{"formula": "manganese platinum sulfide (MnPtS4)", "sg": "C2/m, No. 12", "xc": "BEEF-vdW", "lowest q = 0 optical phonon frequency ν_opt (minus sign if imaginary) [1/cm]": 103.7}
{"formula": "lanthanum nickel tantalum oxide (LaNi2TaO6)", "sg": "R3, No. 146", "xc": "PBEsol+U", "maximum site-projected spin moment [Bohr magnetons]": 1.761}
{"formula": "lutetium aluminum oxide (Lu3AlO)", "sg": "Pm-3m, No. 221", "xc": "PBEsol", "ν_VRH": 0.257, "polycrystalline P-wave velocity [km/s]": 4.180, "transverse sound velocity vt of the polycrystalline aggregate [km/s]": 2.389, "elastic Debye temperature θD [K]": 297.0}
{"formula": "Na2ScTiO4", "sg": "P2/m", "xc": "PBEsol", "magnetization M [Bohr magnetons per atom]": 0.12}
{"formula": "intermetallic Hf5IrGa2", "sg": "I4/mmm, No. 139", "xc": "r2SCAN", "formation energy from the elements [eV/atom]": -0.40}
{"formula": "magnesium tantalum oxide (Mg2Ta3O8)", "sg": "C2/m, No. 12", "xc": "MS-PBEl", "DOS within ~0.4 eV of EF [states/eV per atom]": 0.241}
{"formula": "zirconium tin platinum sulfide (ZrSnPtS6)", "sg": "P3m1, No. 156", "case": "+0.5% biaxial strain in the (0001) plane", "xc": "HSE06+D3", "computed Eg [eV]": 1.41}
{"formula": "terbium platinum carbide (TbPtC2)", "sg": "Amm2, No. 38", "case": "-2% uniaxial strain along [100]", "xc": "r2SCAN", "remark": "doubtful: the cells may be in different spin or electronic states, so their differences needn't come from the stated change", "magnetization M [Bohr magnetons per atom]": 1.46}
{"formula": "calcium manganese oxide (CaMnO3)", "sg": "Cmcm, No. 63", "xc": "B3LYP", "maximum site-projected spin moment [Bohr magnetons]": 2.687, "experimental value": "CaMnO3 (Pnma): ordered moment 2.6 μB (for Mn)"}
{"formula": "K2PbSnGeS4", "sg": "Cm", "xc": "PBEsol", "lowest photon energy hν with α ≥ 10 μm⁻¹ [eV]": 1.496, "reflectivity at 589 nm [%]": 30.69, "n(589 nm)": 3.339, "imaginary part of the refractive index at 589 nm": 0.666, "n(193 nm)": 1.297, "imaginary part of the refractive index at 193 nm": 1.855}
{"formula": "magnesium tantalum oxide (Mg2TaO3)", "sg": "P-3m1, No. 164", "xc": "WC", "DOS within ~0.2 eV of EF [states/eV per atom]": 0.146}
{"formula": "barium copper gold arsenide (Ba4CuAuAs2)", "sg": "P4/mmm, No. 123", "xc": "PET-OMat-S (machine-learned potential)", "volume per atom [Å3/atom]": 32.3}
{"formula": "Ni2SiO4 spinel", "case": "-0.5% uniaxial strain along [111]", "xc": "rigid-ion Morse (force field)", "volume per atom [Å3/atom]": 9.4, "experimental value": "unstrained Ni2SiO4 (Fd-3m): volume 9.30 Å³/atom (296 K, diffraction)"}
{"formula": "Sn3SiO8", "sg": "C222", "xc": "HSE06", "calculated density [g/cm3]": 5.831, "mean nearest-neighbour (NN) spacing [Å]": 1.899, "cell length a [Å]": 5.456, "unit-cell parameter b [Å]": 9.746, "lattice constant c [Å]": 5.486, "⟨d⟩ from the Si site to its 6 NNs [Å]": 1.830}
{"formula": "C2H4FNS", "sg": "P-1, No. 2", "case": "at 2 GPa", "xc": "HSE06+D3", "cell length a [Å]": 4.938, "unit-cell parameter b [Å]": 5.673, "lattice constant c [Å]": 7.118, "calculated density [g/cm3]": 1.708, "mean nearest-neighbour (NN) spacing [Å]": 1.186, "longest center-to-vertex distance in the H coordination polyhedron [Å]": 1.093}
{"formula": "C2 Se1 Sn4 Te1", "sg": "P-6m2, No. 187", "case": "at 6 GPa", "xc": "PBEsol+D3(BJ)", "volume per atom [Å3/atom]": 18.1}
{"formula": "zinc tantalum oxide (Zn2Ta3O8)", "sg": "C2/m, No. 12", "xc": "MACE-MPA-0 (machine-learned potential)", "lowest q = 0 optical phonon frequency ν_opt (minus sign if imaginary) [1/cm]": 54.29}
{"formula": "He", "sg": "Fm-3m, No. 225", "case": "at 4 GPa", "xc": "rVV10", "GH [GPa]": 6.51, "E_VRH [GPa]": 17.44, "C11 [GPa]": 22.27, "C12 [GPa]": 15.83, "C44 [GPa]": 10.40}
{"formula": "C6H12Cl2HgN4Se3", "sg": "P-1, No. 2", "xc": "BEEF-vdW", "remark": "doubtful: it includes the strain energy of another functional's geometry", "formation energy from the elements [eV/atom]": -0.10}
{"formula": "S2 Se4 W3", "sg": "P3m1, No. 156", "case": "+0.5% uniaxial strain along [11-20]", "xc": "HSE06+D3", "cell length a [Å]": 3.225, "lattice constant c [Å]": 19.97, "calculated density [g/cm3]": 8.575, "mean nearest-neighbour (NN) spacing [Å]": 2.473, "shortest W–neighbor distance in the first coordination shell [Å]": 2.408, "longest center-to-vertex distance in the W coordination polyhedron [Å]": 2.509}
{"formula": "MnFeIn", "sg": "Pnma", "xc": "PBEsol", "volume per atom [Å3/atom]": 14.8}
{"formula": "Al4 As4 In1 P1", "sg": "R3m, No. 160", "xc": "PBEsol", "remark": "without LO-TO splitting", "maximum zone-center phonon frequency (no LO-TO splitting) [1/cm]": 427}
{"formula": "calcium tin chloride (CaSnCl6)", "sg": "P312, No. 149", "xc": "HSE06", "computed Eg [eV]": 3.95}
{"formula": "Mg3 S1 Te2", "sg": "Imm2, No. 44", "xc": "vdW-DF2", "computed Eg [eV]": 1.76}